DFT results

LiIn2S3I (space group Cm) by DFT-r2SCAN (remark: doubtful) => reciprocal of the direction-averaged inverse hole effective mass 0.980 m0
Mg7S2Te5 (space group R3m) by DFT-PBEsol => reciprocal of the direction-averaged inverse hole effective mass 0.524 m0
Cd2SnO4 (space group C2/m) by DFT-PBEsol => reciprocal of the direction-averaged inverse hole effective mass 1.411 m0
chalcopyrite CuGaS2 (space group I-42d), -3% uniaxial strain along [110] by DFT-PBEsol => reciprocal of the direction-averaged inverse hole effective mass 0.332 m0, energy relative to the unstrained structure 5.510 meV atom⁻¹, uniaxial tensile stress (negative in compression) -3.088 GPa; vs observed: unstrained CuGaS2 (I-42d): hole mass = 0.69 m_e (single crystal, Hall-effect analysis)
GdI3, nanosheet by DFT-PBEsol => reciprocal of the direction-averaged inverse hole effective mass 0.446 m0, largest local spin magnetic moment μ_spin 6.932 Bohr magnetons
YScTl2S4 (space group P2/m) by LDA (VWN) => reciprocal of the direction-averaged inverse hole effective mass 0.325 m0
γ-TeO2 (space group P212121), +6.75% shear strain between [010] and [100] by DFT-PBEsol (remark: doubtful: two programs disagree under PBEsol) => reciprocal of the direction-averaged inverse hole effective mass 2.697 m0
Cd3Zn4SSe6 (space group Cm), +1.5% uniaxial strain along [010] by DFT-r2SCAN => reciprocal of the direction-averaged inverse hole effective mass 0.317 m0, energy relative to the unstrained structure 1.001 meV atom⁻¹, uniaxial tensile stress (negative in compression) 0.936 GPa
Te4As3PO2 (space group Cm) by r²SCAN+D3(BJ) => reciprocal of the direction-averaged inverse hole effective mass 0.393 m0
C5H8NO3PS (space group P21/c) by PBEsol+D3 (remark: doubtful) => reciprocal of the direction-averaged inverse hole effective mass 5.451 m0
NO2 (space group P-1), at 6 GPa by r²SCAN+D3(BJ) (remark: doubtful) => reciprocal of the direction-averaged inverse hole effective mass 1.045 m0
RbAuCl4 (space group P21/c) by DFT-r2SCAN => reciprocal of the direction-averaged inverse hole effective mass 2.908 m0